Computed values

According to vdW-DF-cx, PbSi<sub>5</sub> in Fmm2, orthorhombic has a theoretical E<sub>g</sub> of 0.00 eV.
At the HSE12 level, Ta2V in I4/mmm shows a theoretical E<sub>g</sub> of 0.00 eV.
According to r²SCAN+SOC, La<sub>2</sub>Sc<sub>2</sub>HfZrPt<sub>4</sub> in C222, orthorhombic (shear strain of +2.25% between the [100] and [001] directions) has a theoretical E<sub>g</sub> of 0.00 eV.
According to DFT-HSE06, PbTi<sub>4</sub>O<sub>9</sub> in C2, monoclinic (using the PbGe<sub>4</sub>O<sub>9</sub> cell parameters) has a theoretical E<sub>g</sub> of 4.29 eV.
At the PBE0-1/3 level, SrHOI in C2/m, monoclinic (using the SrHOBr cell parameters) shows a theoretical E<sub>g</sub> of 6.87 eV.
According to LAK, BaCaMg4Sb4 in Cmmm has a theoretical E<sub>g</sub> of 0.59 eV.
According to DFT-HSE06, Au<sub>2</sub>ScAsSe<sub>4</sub> in I-4, tetragonal has a theoretical E<sub>g</sub> of 1.22 eV.
According to DFT-HSE06, Cd<sub>3</sub>Al<sub>2</sub>Se<sub>6</sub> in R3, rhombohedral has a theoretical E<sub>g</sub> of 2.43 eV.
According to DFT-PBEsol, Al<sub>4</sub>N<sub>3</sub>Sb in P-4m2, tetragonal has a theoretical E<sub>g</sub> of 0.00 eV.
At the DFT-PBEsol level, A15 Nb<sub>3</sub>Au (ε<sub>biax</sub> = +3% in the (111) plane) shows a theoretical E<sub>g</sub> of 0.00 eV. Measurements on unstrained Nb3Au (A15, Pm-3n) find a band gap of 0 eV (a metal, no gap).
At the DFT-HSE06 level, Sn<sub>3</sub>O<sub>4</sub> (tritin tetraoxide) in P2<sub>1</sub>/c, monoclinic (under uniaxial strain of -0.75% in the [001] direction) shows a theoretical E<sub>g</sub> of 2.48 eV. As measured, Sn3O4 (P21/c) has a band gap of 2.46 eV (powder, nanostructure, UV-vis diffuse reflectance).
At the rVV10 level, KBe<sub>2</sub>F<sub>5</sub> in C2, monoclinic (under uniaxial strain of +1% in the [001] direction) shows a theoretical E<sub>g</sub> of 6.91 eV.
According to HISS, C<sub>7</sub>H<sub>5</sub>P in Pc, monoclinic has a theoretical E<sub>g</sub> of 4.00 eV.
According to DFT-PBEsol, MgAg<sub>2</sub>SnSe<sub>4</sub> in I-42m, tetragonal (ε<sub>biax</sub> = -0.75% in the (110) plane) has a theoretical E<sub>g</sub> of 0.00 eV.
According to HSEsol, Au<sub>5</sub>Ag in P-62m, hexagonal has a theoretical E<sub>g</sub> of 0.00 eV.
At the HSE06@PBE level, W<sub>3</sub>MoSe<sub>6</sub>Te<sub>2</sub> in Pmm2, orthorhombic (shear strain of +6.75% between the [010] and [001] directions) shows a theoretical E<sub>g</sub> of 1.28 eV.
At the GW (G0W0 from PBE) level, CsRbH<sub>2</sub> in P4/mmm, tetragonal (ε<sub>biax</sub> = +1.2% in the (110) plane) shows a theoretical E<sub>g</sub> of 4.41 eV.
At the HSE06+D3(BJ) level, SbF<sub>4</sub> in P1, triclinic shows a theoretical E<sub>g</sub> of 4.98 eV.
At the HSE06+D3(BJ) level, C<sub>8</sub>H<sub>7</sub>IO<sub>2</sub>Ru in P-1, triclinic shows a theoretical E<sub>g</sub> of 3.44 eV.
According to DFT-HSE06, Hf<sub>6</sub>Co<sub>4</sub>Cu<sub>5</sub>Au in Amm2, orthorhombic (under 4 GPa) has a theoretical E<sub>g</sub> of 0.00 eV.
At the SOGGA11-X level, Sb2O3 in P63mc (at 8 GPa) shows a theoretical E<sub>g</sub> of 3.03 eV. As measured, Sb2O3 (senarmontite, Fd-3m) at ambient pressure has a band gap of 4.2 eV.
At the DFT-r2SCAN level, NiTe in I4/m shows a theoretical E<sub>g</sub> of 0.00 eV.
At the DFT-PBEsol level, Ta<sub>2</sub>TiSi<sub>2</sub>C<sub>5</sub> in P3m1, trigonal (P3m1-ordered, unlike-pair fraction 30%) shows a theoretical E<sub>g</sub> of 0.00 eV.
According to DD-r²SCANH, C3I3P3 in R-3c (at 3 GPa) has a theoretical E<sub>g</sub> of 2.00 eV.